Computed values

Experimentally, bulk In2O3 (rhombohedral (corundum-type), from the matched diffraction card and hexagonal indexing, R-3c) has an optical gap of 3.08 eV (powder, UV-visible absorption). Within DFT-PBEsol, the (0001) surface of corundum-type In2O3 in R-3c (12.3 Å film) is found to have a calculated Eg of 1.2 eV.

Measurements on Cd0.5Zn0.5S0.5Se0.5 (wurtzite, P63mc) find a band gap of 2.43 eV (film, 300 K, optical transmission). Within PBE0@PBE, the (11-20) surface of CdZnSSe in R3m (4.1 Å film) is found to have a calculated Eg of 3.9 eV.